Simulation summary

According to GGA-PBEsol, Li2FeCuO4 (I-4m2) has a volume of 8.4 Å³ per atom.
At the r2SCAN+rVV10 level, NiFe2 (Fm-3m) shows a volume of 13.5 Å³ per atom.
At the LDA level, Si2CO6 (C222) shows a volume of 11.3 Å³ per atom.
According to PET-OMAD-S+D3(BJ) (machine-learned potential), BaB6 (barium hexaboride) (Pm-3m) (-2.4% equibiaxial strain in (110)) has a volume of 10.3 Å³ per atom. Experiment gives unstrained BaB6 (Pm-3m) a volume of 11.11 Å³/atom (diffraction).
According to SevenNet-0 (machine-learned potential), MnNiP (P-62m) has a volume of 11.4 Å³ per atom.
According to PW91, rutile hafnia (P42/mnm) has a volume of 12.7 Å³ per atom. As measured, HfO2 (P21/c) has a volume of 11.53 Å³/atom (diffraction).
At the PBE+D3 level, hcp magnesium metal (P63/mmc) shows a volume of 22.0 Å³ per atom. In the lab, it shows a volume of 23.79 Å³/atom (diffraction).
At the LDA level, PbSnS2 (Pmm2) shows a volume of 24.0 Å³ per atom.